{"compound": "trigonal GaBP₂", "space_group": "P3m1, No. 156", "system": "-1% biaxial strain in the (0001) plane", "method": "GW (G0W0 from PBEsol)", "computed band gap [eV]": 0.9}
{"compound": "YScGaN3", "space_group": "P3m1", "method": "DFT-HSE06", "computed band gap [eV]": 1.8}
{"compound": "CuAu-ordered Ga₀.₅Al₀.₅N", "space_group": "P4̄m2, No. 115", "system": "+2% biaxial strain in the (001) plane", "method": "GW (G0W0 from PBE)", "computed band gap [eV]": 3.9}
{"compound": "BiCuSeO", "space_group": "P4/nmm", "system": "at 7.5 GPa", "measured": "BiCuSeO (P4/nmm) at ambient pressure: band gap = 0.82 eV (powder, infrared diffuse reflectance)", "method": "DFT-r2SCAN", "computed band gap [eV]": 0.8}